* wurtzite aluminum arsenide in P6₃mc: PBEsol volume 23 Å³ per atom; vs experiment: AlAs (F-43m): volume = 22.67 Å³/atom (diffraction)
* Fe₂SbAsS₂ in Pc: MACE-MPA-0 (machine-learned potential) volume 15 Å³ per atom
* PbSiGe₂ in P3m1: PBEsol volume 26 Å³ per atom
* hafnium germanate (HfGeO₄) in C2/m: MACE-MPA-0 (machine-learned potential) volume 13 Å³ per atom; vs experiment: HfGeO4 (I41/a): volume = 10.34 Å³/atom (diffraction)
* ordered In₀.₇₅Ga₀.₂₅P in Amm2: r2SCAN volume 24 Å³ per atom
* AuSbS₂ in P4mm: PBE+D3(BJ) volume 22 Å³ per atom
* ε-tantalum nitride in P6̄2m: MACE-MPA-0 (machine-learned potential) volume 11 Å³ per atom; vs experiment: volume = 11.34 Å³/atom (diffraction)
* Sc₄AlInN₆ in Cmmm: PBE volume 11 Å³ per atom
* AgCu₄Al₅ in Cm: EAM (force field) (remark: doubtful: it relaxed to a cell whose proportions differ from the given one's by over 8%) volume 16 Å³ per atom
* Sc₂Ni₂Sn in P4/mbm: PET-MAD-S 1.6 (machine-learned potential) volume 17 Å³ per atom; vs experiment: volume = 17.00 Å³/atom (diffraction)
* TiVMnFe in P4mm: PBEsol volume 12 Å³ per atom
* ordered YSc₁.₅In₁.₅N₄ in Cmm2: PET-OMAD-S (machine-learned potential) volume 13 Å³ per atom
* TiTaN₂ in P3̄m1: PBE volume 10 Å³ per atom
* TiGe₃O₈ in Imm2: MACE-MPA-0 (machine-learned potential) volume 11 Å³ per atom
* Si2GeO6 in C222: MACE-MPA-0 (machine-learned potential) volume 15 Å³ per atom
* CoCrSi₂ in P2₁: PBE volume 12 Å³ per atom